Simulation summary

1. C40 tantalum disilicide: PET-OMAD-S (machine-learned potential) elastic stiffness constant C44 119.8 GPa, ν (Hill average) 0.213, longitudinal sound speed in the polycrystalline material 6.167 km/s, transverse elastic wave velocity in the polycrystal 3.724 km/s, Debye temperature from elastic constants 504.8 K [experiment: C44 = 143.7 GPa (295 K, resonant ultrasound spectroscopy), Poisson's ratio = 0.19 (295 K, resonant ultrasound spectroscopy), Debye temperature = 552 K (from elastic constants by resonant ultrasound spectroscopy)]
2. rutile hafnium oxide, +2% uniaxial strain along [110]: HSE03 calculated band gap 5.19 eV [experiment: unstrained HfO2 (monoclinic, P21/c): band gap = 5.8 eV]
3. gallium arsenide in P6₃/mmc, at 12 GPa: r²SCAN total DOS at the Fermi energy 0.342 states/eV per atom
4. Zr₃Sc in Pm-3m, on the lattice of CeZr3: LDA (remark: doubtful) total DOS at the Fermi energy 1.766 states/eV per atom
5. MgSi₂ in P-3m1: MACE-MPA-0 (machine-learned potential) ΔE_f 0.10 eV/atom
6. Li6CdO4 in P42/nmc: GGA-PBE ε_s 19.6
7. cadmium sulfide in P6₃mc: PET-OMat-S (machine-learned potential) Voigt–Reuss–Hill shear modulus 18.01 GPa, VRH Young's modulus 48.58 GPa, elastic stiffness constant C11 79.11 GPa, elastic stiffness constant C12 44.75 GPa, elastic stiffness constant C13 36.45 GPa, elastic stiffness constant C33 88.00 GPa [experiment: CdS (hexagonal, P63mc): shear modulus = 15 GPa (293 K, polycrystal average from single-crystal data), Young's modulus = 42 GPa (293 K, polycrystal average from single-crystal data)]
8. zinc-blende ZnSe, +2.4% uniaxial strain along [110], other dimensions held: HSE06@PBE calculated minimum direct energy gap 2.191 eV [experiment: unstrained ZnSe (F-43m): band gap = 2.67 eV (300 K, direct)]